Calculated properties

Task: estimate the BEEF-vdW result for tetragonal WRh₂Cu (No. 139).
Answer: mean atomic volume 14.1 Å^3/atom

Q: What does r²SCAN+SOC give for tetragonal Sc₃Pd₂Ni (No. 123) (-3% uniaxial strain along [110]) (remark: doubtful)?
A: The strain energy E_s is 5.491 meV per atom.

Q: What does vdW-DF2 give for Ca3BiBrCl2 (P4/mmm)?
A: The hole eff. mass (directional harmonic avg.) is 0.324 m₀, the G_VRH is 19.49 GPa, the polycrystalline Young's modulus (Hill) is 48.41 GPa, the elastic stiffness constant C11 is 70.71 GPa and the elastic stiffness constant C12 is 10.55 GPa.

Q: What does PET-OMAD-S (machine-learned potential) give for tetragonal In₂Al₂AsSb₃ (No. 115) (on the lattice of In2Al2PSb3)?
A: The softest optical mode frequency at q = 0 (negative if unstable) is 43.60 cm-1.

Task: estimate the GGA-PBEsol result for Ni2Co3Pd (P-6m2) (-1.5% biaxial strain in the (11-20) plane, other dimensions held) (remark: without LO-TO splitting).
Answer: maximum zone-center phonon frequency (no LO-TO splitting) 328 cm-1

Task: estimate the PET-MAD-S 1.6 (machine-learned potential) result for trigonal Cd₂Hg₄STe₅ (No. 156).
Answer: mean atomic volume 33.8 Å^3/atom

Q: What does r²SCAN give for ZnWN2 (P63/mmc)?
A: The m_e* is 0.46 m₀.

Q: What does HSE06+D3(BJ) give for 3R-TaS₂ (No. 160) (-2% uniaxial strain along [0001])?
A: The mean atomic volume is 17.9 Å^3/atom.
In experiments on unstrained TaS2 (Fmm2), the volume is 35.06 Å³/atom (diffraction).

Q: What does GGA-PBEsol give for rhombohedral SrCdS₂O₈ (No. 148)?
A: The softest optical mode frequency at q = 0 (negative if unstable) is 69.81 cm-1, the mean clamped-ion dielectric constant is 3.026, the n_∞ (orientational average) is 1.740 and the birefringence (n_e − n_o) is -0.014.

Q: What does GGA-PBEsol give for rhombohedral SnPb₃SeTe₃ (No. 160)?
A: The mean atomic volume is 31.5 Å^3/atom.

Q: What does GGA-PBEsol give for trigonal CsRbLiRhBr₆ (No. 156) (remark: doubtful)?
A: The hole eff. mass (directional harmonic avg.) is 2.403 m₀.

Task: estimate the r²SCAN-L result for Ir2CuAgAl4 (C222).
Answer: D(E) averaged from about 0.2 eV below to about 0.2 eV above E_F 0.084 states/eV per atom

Task: estimate the optB88-vdW result for WC-type RuB (remark: without LO-TO splitting).
Answer: maximum zone-center phonon frequency (no LO-TO splitting) 522 cm-1

Task: estimate the GGA-PBEsol result for YPtZnAl2 (I4mm) (remark: without LO-TO splitting).
Answer: maximum zone-center phonon frequency (no LO-TO splitting) 335 cm-1

Task: estimate the TM result for tetragonal RhSn₂ (No. 140) (+2% biaxial strain in the (001) plane, other dimensions held).
Answer: D(E) averaged from about 0.2 eV below to about 0.2 eV above E_F 0.397 states/eV per atom, strain energy E_s 12.70 meV per atom and mean biaxial stress (tension positive) 5.838 GPa

Task: estimate the BLYP result for ZrS2 (P21/m).
Answer: mean atomic volume 22.0 Å^3/atom